First-principles data

compound & space group & system & observed & functional & remark & result \\
\hline
trilayer nickelate La$_{4}$Ni$_{3}$O$_{8}$ & - & - & a = 3.963, c = 26.037 Å (15 K, neutron powder diffraction) & DFT (r2SCAN) & - & unit-cell parameter a 3.949 Å; lattice constant c 26.23 Å; ρ$_{calc}$ 6.978 g/cm^3; mean nearest-neighbour distance 2.149 Å \\
monoclinic RbAg$_{2}$AuS$_{2}$ & C2/m, #12 & - & - & SevenNet-l3i5 (machine-learned potential) & - & average volume per atom 32 Å^3/atom \\
trigonal CaTlSbBr$_{6}$ & P312, #149 & - & - & DFT (PBEsol) & - & Θ$_{D}$ (elastic) 109.7 K \\
monoclinic CdZn$_{3}$Se$_{2}$Te$_{2}$ & Pm, #6 & -2.4% biaxial strain in the (010) plane & - & hybrid DFT (HSE06) & - & lowest Γ-point phonon frequency excluding acoustic modes (imaginary reported as negative) 39.70 1/cm \\
orthorhombic BaS$_{2}$ & Immm, #71 & - & BaS2 (C2/c): highest zone-centre phonon 474 cm⁻¹ (nanostructure, Raman) & hybrid DFT (HSE06) & without LO-TO splitting & highest phonon wavenumber at q = 0 (without LO–TO splitting) 503 1/cm \\
tetragonal ordered Ga$_{0.5}$Al$_{0.5}$P & P$\bar{4}$m2, #115 & +2.25% shear strain between [100] and [001] & - & GFN1-xTB (tight binding) & - & total energy per atom referenced to zero strain 1.645 meV per atom; shear stress component 1.088 GPa \\
hexagonal BaY & P6$_{3}$/mmc, #194 & - & - & MS-B86bl & - & formation energy per atom 0.3 eV per atom \\
cubic Pd$_{3}$In & Pm$\bar{3}$m, #221 & - & - & DFT (r2SCAN) & without LO-TO splitting & highest phonon wavenumber at q = 0 (without LO–TO splitting) 196 1/cm \\
trigonal Ta$_{3}$NbMo$_{2}$C$_{6}$ & P3m1, #156 & - & - & DFT-LDA & - & electronic density of states near the Fermi level (within about 0.4 eV) 0.402 states/eV per atom \\
hexagonal Y$_{3}$AgZn$_{3}$Si$_{2}$ & P$\bar{6}$2m, #189 & - & - & DFT (PBEsol) & without LO-TO splitting & highest phonon wavenumber at q = 0 (without LO–TO splitting) 313 1/cm \\
trigonal ordered ZnSe$_{0.5}$Te$_{0.5}$ & P3m1, #156 & - & - & Stillinger-Weber (force field) & without LO-TO splitting & highest phonon wavenumber at q = 0 (without LO–TO splitting) 314 1/cm \\
monoclinic Li$_{2}$CdSiSe$_{2}$STe & Cm, #8 & +0.8% biaxial strain in the (001) plane & - & DFT (PBEsol) & - & ε$_{s}$ 9 \\
trigonal Al$_{3}$NPAs & P3m1, #156 & -1% uniaxial strain along [1-100] & - & CAM-B3LYP & - & computed direct gap E$_{g}$,dir 2.889 eV; total energy per atom referenced to zero strain 0.899 meV per atom; σ (uniaxial, tension positive) -1.563 GPa \\
orthorhombic BaCaCdSb$_{2}$ & Cmc2$_{1}$, #36 & - & - & mBEEF & - & computed direct gap E$_{g}$,dir 0.881 eV \\
rhombohedral GeIn$_{2}$Te$_{4}$ & R3m, #160 & - & - & rVV10 & - & lowest Γ-point phonon frequency excluding acoustic modes (imaginary reported as negative) 25.44 1/cm \\
hexagonal MoCoSi & P$\bar{6}$2m, #189 & on the lattice of TiCoSi & - & hybrid DFT (HSE06) & doubtful: the average over energy may be far from the value at the Fermi level itself, and can even change the other way & electronic density of states near the Fermi level (within about 0.2 eV) 0.447 states/eV per atom \\